{"compound": "Ca2AgBiSe4", "space_group": "#10", "method": "PET-MAD-S 1.6 (machine-learned potential)", "lowest optical phonon frequency at Γ (imaginary shown as negative) [cm-1]": 39.01}
{"compound": "CsK2RhO2", "space_group": "#139", "system": "under biaxial strain of +1% in the (001) plane", "method": "HSE06", "largest on-site spin moment [μB]": 1.465, "total energy per atom referenced to zero strain [meV per atom]": 0.471, "mean in-plane stress (negative in compression) [GPa]": 0.419}
{"compound": "CrPb2", "space_group": "#180", "method": "PBEsol", "atomic volume [Å3/atom]": 24}
{"compound": "Pb2SnSTe2", "space_group": "#139", "system": "pressurized to 4.5 GPa", "method": "HSE06", "calculated E_g^dir [eV]": 0.262}
{"compound": "MnGaAl", "space_group": "#131", "method": "AM05", "calculated band gap [eV]": 0.0}
{"compound": "ordered ScTa0.5Nb0.5O4", "space_group": "#30", "system": "under biaxial strain of +2.4% in the (001) plane, other dimensions fixed", "method": "PBEsol", "hole effective mass m_h* harmonically averaged over directions [mₑ]": 2.071, "mean in-plane stress (negative in compression) [GPa]": 10.24}
{"compound": "C12H16Cl2AuN4O2", "space_group": "#2", "system": "pressurized to 4 GPa", "method": "r²SCAN+D3(BJ)", "maximum first-shell bond length around chlorine [Å]": 2.543, "change in cell volume [%]": -15.57}
{"compound": "CaYCu2Sn2", "space_group": "#164", "method": "HSE06", "formation energy per atom [eV per atom]": -0.6}
{"compound": "Ba3ZrTi2O9", "space_group": "Amm2", "system": "-1% biaxial strain in the (001) plane", "method": "AK13", "electron effective mass [mₑ]": 0.85}
{"compound": "ordered Hf0.5Ti0.5Br3", "space_group": "#162", "system": "under biaxial strain of +3% in the (11-20) plane", "method": "r²SCAN+D3(BJ)", "remark": "doubtful: the run may have ended in a false, metastable or unconverged electronic or spin state", "electronic DOS in a window of about ±0.2 eV centered on the Fermi energy [states/eV per atom]": 0.715, "near-E_F spin polarization [%]": 79.44, "largest on-site spin moment [μB]": 1.018, "total energy per atom referenced to zero strain [meV per atom]": 5.421, "mean in-plane stress (negative in compression) [GPa]": 0.803}
{"compound": "Ca3Mn2CoRu3P6", "space_group": "#22", "method": "PBEsol", "a-axis lattice constant [Å]": 5.568, "b [Å]": 9.657, "unit-cell parameter c [Å]": 16.69, "density [g/cm³]": 5.758, "mean NN distance [Å]": 2.413}
{"compound": "CaZrPb2O6", "space_group": "F-43m", "method": "revM11", "calculated E_g^dir [eV]": 9.773, "median optical transition energy [eV]": 13.92}
{"compound": "D022 VPt3", "space_group": "I4/mmm", "experiment": "saturation moment per atom = 0.025 μB (4.2 K, high-field magnetization to 150 kOe)", "method": "PBEsol", "total magnetic moment per atom [Bohr magnetons per atom]": 0.1}
{"compound": "Ga4AlB3Sb8", "space_group": "#25", "method": "r²SCAN0", "calculated E_g^dir [eV]": 1.131}
{"compound": "VFeGa", "space_group": "I4mm", "method": "r²SCAN+SOC", "electronic DOS in a window of about ±0.2 eV centered on the Fermi energy [states/eV per atom]": 0.506}
{"compound": "CTe2 (carbon ditelluride)", "space_group": "#136", "method": "rVV10", "atomic volume [Å3/atom]": 35}
{"compound": "Hf2CSe MAX phase", "experiment": "a = 3.42 Å (powder, 303 K, X-ray diffraction)", "method": "r2SCAN", "a-axis lattice constant [Å]": 3.430, "unit-cell parameter c [Å]": 12.39, "density [g/cm³]": 11.79, "mean NN distance [Å]": 2.416}
{"compound": "La3B2C2N2", "space_group": "#12", "method": "MACE-MPA-0 (machine-learned potential)", "atomic volume [Å3/atom]": 16}
{"compound": "WIr2Co", "space_group": "Amm2", "method": "PBEsol", "atomic volume [Å3/atom]": 13}
{"compound": "Ru2NiAl", "space_group": "#123", "method": "optPBE-vdW", "Θ_D (elastic) [K]": 482.5}
{"compound": "Zr3Pt4P4", "space_group": "#121", "method": "r²SCAN+D3(BJ)", "atomic volume [Å3/atom]": 19}
{"compound": "Fe4Pt3Ni", "space_group": "#47", "method": "LDA", "atomic volume [Å3/atom]": 12}
{"compound": "Co6Al", "space_group": "#148", "method": "PET-OMat-S (machine-learned potential)", "formation energy per atom [eV per atom]": 0.0}
{"compound": "C7H8N4S", "space_group": "#4", "system": "pressurized to 1 GPa", "experiment": "C7H8N4S (P21) at ambient pressure: volume = 10.49 Å³/atom (296 K, diffraction)", "method": "rVV10", "remark": "doubtful: the cell isn't fully relaxed", "atomic volume [Å3/atom]": 9}
{"compound": "Ni2Cu7Sn3", "space_group": "#156", "system": "pressurized to 5 GPa", "method": "PBEsol", "atomic volume [Å3/atom]": 13}
{"compound": "CoPS (cobalt phosphosulphide)", "space_group": "#31", "method": "PBEsol+DMFT", "largest lasting magnetic moment of any d shell in the paramagnetic regime [μB]": 0.035, "largest unscreened (instantaneous) d-shell local moment [μB]": 1.302}
{"compound": "tetragonal silver indium diselenide", "experiment": "band gap = 1.2 eV", "method": "HSE06", "calculated E_g^dir [eV]": 0.982, "median optical transition energy [eV]": 5.459}
{"compound": "BaPdAgGa", "space_group": "#160", "method": "PBEsol", "remark": "without LO-TO splitting", "highest-frequency Γ mode without LO–TO splitting [cm-1]": 184}
{"compound": "BTe", "space_group": "#42", "method": "r²SCAN+rVV10", "remark": "doubtful", "hole effective mass m_h* harmonically averaged over directions [mₑ]": 0.273}
{"compound": "KInI3", "space_group": "#146", "method": "r²SCAN0", "calculated band gap [eV]": 2.3}
{"compound": "RhCo3Ni2Pt6", "space_group": "#139", "method": "HSE06", "remark": "doubtful", "formation energy per atom [eV per atom]": -0.4}
{"compound": "ordered K0.5Li0.5NbS3", "space_group": "#146", "system": "under biaxial strain of +3% in the (10-10) plane", "method": "MACE-MPA-0 (machine-learned potential)", "total energy per atom referenced to zero strain [meV per atom]": 6.131, "mean in-plane stress (negative in compression) [GPa]": 1.160}